r²SCAN run on RbCaSbBr6 (No. 149) finished: K0 = 12 GPa
PET-MAD-S 1.6+D3(BJ) (machine-learned potential) run on KNaBeGeI6 (R3) finished: K0 = 12 GPa
PBEsol run on CuGaCl3Br (No. 1) finished: K0 = 8 GPa
PET-OMat-S (machine-learned potential) run on MgHg4S2Se3 (No. 160) finished: K0 = 44 GPa
r²SCAN run on Nb2ZrTaW4Si4 (Amm2) finished: K0 = 234 GPa
PET-OMat-S (machine-learned potential) run on In4GaAsSb4 (Imm2) finished: K0 = 39 GPa
PET-MAD-S 1.6 (machine-learned potential) run on Fr2PtF6 (No. 225) finished: K0 = 28 GPa
PBEsol run on Ta2Mo5 (No. 12), in the V2Mo5 lattice finished: K0 = 364 GPa
PET-OMAD-S (machine-learned potential) run on SnGe4Pb (No. 156) finished: K0 = 48 GPa
PBEsol run on ZnAlGaSe2Te2 (C2) finished: K0 = 38 GPa
PBEsol run on CsPuCO5 (No. 194) finished: K0 = 33 GPa
MACE-MPA-0 (machine-learned potential) run on InAl5P5Sb (No. 8) finished: K0 = 84 GPa
MACE-MPA-0 (machine-learned potential) run on Mn2Co3Zn (No. 164) finished: K0 = 163 GPa
HSE06 run on Ba3GaAlSn2 (No. 44) finished: K0 = 33 GPa
MACE-MPA-0 (machine-learned potential) run on Fe3As (No. 194) finished: K0 = 118 GPa
MACE-MPA-0 (machine-learned potential) run on Cr2W5 (C2/m) finished: K0 = 335 GPa
PBEsol run on LiAgBa2Te2F2 (P-4m2) finished: K0 = 45 GPa
SevenNet-0 (machine-learned potential) run on KBa2PtO6 (No. 123) finished: K0 = 74 GPa
optB88-vdW run on HfInS2 (No. 166) finished: K0 = 39 GPa
PBEsol run on Sc2HfIn (No. 123) finished: K0 = 80 GPa
MACE-MPA-0 (machine-learned potential) run on HfNbSi4C6 (No. 8) finished: K0 = 157 GPa
MACE-MPA-0 (machine-learned potential) run on Ca2Ir2Al (Immm) finished: K0 = 92 GPa
PBEsol run on manganese diboride (MnB2) (No. 191) (remark: not the ground state) finished: K0 = 283 GPa [experiment: bulk modulus = 169.9 GPa (powder, X-ray diffraction in a diamond anvil cell)]
rVV10 run on HfSnPt2S8 (No. 10), in the TiSnPt2S8 lattice finished: K0 = 57 GPa